Within RPBE, ReB2 (space group Pmmn) is found to have an atomic volume of 9 Å^3/atom. In the lab, ReB2 (P63/mmc) shows a volume of 9.08 Å³/atom (diffraction).